We ran DFT-PBEsol on GeN₂OSi in Cm and found that its volume per atom is 12.9 Å^3/atom.
We ran r²SCAN+D4 on InSe in P-1 and found that its volume per atom is 27.2 Å^3/atom.
When ordered Mg₀.₅Zn₀.₅O in P3m1 is calculated with PET-MAD-S 1.6 (machine-learned potential), the volume per atom is 11.8 Å^3/atom.
We ran MACE-MPA-0 (machine-learned potential) on cristobalite-type AlPO4 in I-4 and found that its volume per atom is 16.4 Å^3/atom. When AlPO4 (P3121) is measured, the volume is 12.89 Å³/atom (diffraction).
When CdI2-type I₂Mg is calculated with DFT (LDA), the volume per atom is 31.5 Å^3/atom. In experiments on it, the volume is 34.18 Å³/atom (150 K, diffraction).
When LiRh in P6̄m2 is calculated with DFT-PBEsol, the volume per atom is 13.1 Å^3/atom.
We ran DFT-r2SCAN on Na2SnBi5 in I4/mmm and found that its volume per atom is 29.4 Å^3/atom.
We ran DFT-r2SCAN on GeO₈SiSn₂ in Cmmm and found that its volume per atom is 10.2 Å^3/atom.
When CsF₆TiTl in P3m1 is calculated with DFT-PBEsol, the volume per atom is 17.7 Å^3/atom.
When Cs2CdHgBr6 in P-3m1 is calculated with DFT-PBEsol, the volume per atom is 34.1 Å^3/atom.
When ordered In₀.₅Ga₀.₅Se in P3̄m1 is calculated with PET-OMat-S+D3(BJ) (machine-learned potential), the volume per atom is 27.0 Å^3/atom.
We ran DFT-PBEsol on TeZn and found that its volume per atom is 27.9 Å^3/atom. As measured, TeZn (F-43m) has a volume of 28.22 Å³/atom (diffraction).
When In₂STe₂ in Cm is calculated with MACE-MPA-0 (machine-learned potential), the volume per atom is 34.0 Å^3/atom.
When InGaAl2O6 in R3 is calculated with DFT-r2SCAN, the volume per atom is 9.8 Å^3/atom.
We ran PBE+D3(BJ) on Mo₃S₁₆SnW₄ in P6̄m2 and found that its volume per atom is 18.0 Å^3/atom.
When O₄SnTi in I4₁/a is calculated with DFT-PBEsol, the volume per atom is 10.6 Å^3/atom.